Simulation summary

Q: What does PW91 give for MoN (P3m1)?
A: The density of states N(E) averaged over approximately E_F ± 0.4 eV is 0.563 states/eV per atom.

Q: What does SevenNet-l3i5 (machine-learned potential) give for a neutral Al vacancy in GaAlN2 (R-3m) (32-atom cell, from the pure elements)?
A: The E_f is 6.54 eV.

Q: What does DFT-LDA give for ordered ZnS0.5Se0.5 (Cm) (remark: doubtful: it includes the strain energy of another functional's geometry)?
A: The E_form is -0.72 eV atom⁻¹.

Task: estimate the DFT (PBEsol) result for the (100) surface of HfTiB2 (Pmn21) (7.8 Å film).
Answer: work function φ 3.79 eV

Task: estimate the PET-OMat-S (machine-learned potential) result for MgCdZn2SeS3 (Cm).
Answer: Voigt–Reuss–Hill shear modulus 22.99 GPa, modulus of elasticity (Hill average) 60.77 GPa, highest Gamma-point phonon wavenumber of the calculated cell 336.9 cm-1 and alloy formation enthalpy from the Cm parent compounds MgCdZn2Se4 and MgCdZn2S4 7.831 meV/atom

Task: estimate the DFT-LDA result for a (010)-oriented K2PdO2 surface (Immm) (film thickness 7.9 Å) (remark: doubtful: the gap is so narrow that the bands may be crossed or inverted).
Answer: computed E_gap 0.03 eV

Q: What does rVV10 give for ZrPtSb2Br2 (Pm)?
A: The density of states N(E) averaged over approximately E_F ± 0.2 eV is 0.423 states/eV per atom.

Q: What does DFT (PBEsol) give for a neutral Ga-on-As antisite in InGaNAs (P3m1) (36-atom cell, from the pure elements)?
A: The E_f is 1.37 eV.

Task: estimate the DFT (PBE) result for the (010) surface of Al3P2As (Imm2) (17.6 Å film).
Answer: ionization potential 5.47 eV

Q: What does HSEsol give for a (11-20)-oriented ScY2AlO6 surface (P-6m2) (film thickness 5.3 Å)?
A: The computed E_gap is 4.32 eV.

Task: estimate the rev-vdW-DF2 result for W (Im-3m).
Answer: mean atomic volume 15.8 Å^3/atom
Experimentally, it has a volume of 15.85 Å³/atom (298 K, diffraction).

Q: What does LDA+U give for Mg substituting for Li in NaLiNb2O6 (R3) (1 in 4) (remark: doubtful)?
A: The total spin moment per cell is 0.014 μ_B and the largest atomic spin magnetic moment is 0.003 μ_B.

Task: estimate the r2SCAN meta-GGA result for a neutral N vacancy (next to 2 Ge and 1 Sn) in Sn3Ge3N8 (P-6) (28-atom cell).
Answer: computed electronic gap between occupied and empty levels 0.000 eV

Q: What does PBE+D3(BJ) give for a nanosheet of Td-WTe2 (number of layers: 3)?
A: The average nearest-neighbour interatomic distance is 2.747 Å, the vertical distance between the top and bottom atoms is 17.90 Å and the avg. interlayer spacing is 6.860 Å.

Q: What does PET-OMAD-S (machine-learned potential) give for a (11-20)-oriented ordered Ga0.2Al0.8P surface (R3m) (film thickness 7.8 Å)?
A: The specific surface energy is 0.99 J/m^2.

Q: What does DFT-LDA give for a (11-20)-oriented CoRu surface (R-3m) (film thickness 9.0 Å) (remark: doubtful)?
A: The work function φ is 4.47 eV.

Q: What does r2SCAN meta-GGA give for Sn substituting for Ge (site 2 of 2) in GeSi4 (Cm) (1 in 6)?
A: The substitution energy E_sub is 0.60 eV.

Q: What does rigid-ion Morse (force field) give for the (110) surface of Mg3ZnO4 (P4/mmm) (10.7 Å film)?
A: The specific surface energy is 1.08 J/m^2.

Q: What does r2SCAN+rVV10 give for N substituting for O (1-fold site) in Pb2CuTeO6 (I4/m) (1 in 30) (remark: doubtful: it includes the strain energy of another functional's geometry)?
A: The substitution energy E_sub is 4.78 eV.

Task: estimate the DFT (PBE) result for a (100)-oriented IrNiGe2 surface (Pmn21) (film thickness 5.4 Å).
Answer: work function φ 4.64 eV

Task: estimate the r2SCAN+rVV10 result for V_Nb^{0} (next to 3 S and 3 Se) in ordered NbS0.5Se1.5 (P3m1) (vs. pure elements, 24 atoms/cell) (remark: doubtful: it includes the strain energy of another functional's geometry).
Answer: E_f 4.97 eV

Q: What does optB88-vdW give for a (010)-oriented CuInSSe surface (Cc) (film thickness 8.1 Å) (remark: doubtful: it includes the strain energy of another functional's geometry)?
A: The specific surface energy is 0.54 J/m^2.

Task: estimate the DFT-LDA result for the (010) surface of MgCd4STe4 (Cm) (9.1 Å film).
Answer: ionization potential 5.72 eV

Task: estimate the optB88-vdW result for ZnWO4 (P2/c).
Answer: mean atomic volume 11.2 Å^3/atom
As measured, it has a volume of 11.03 Å³/atom (diffraction).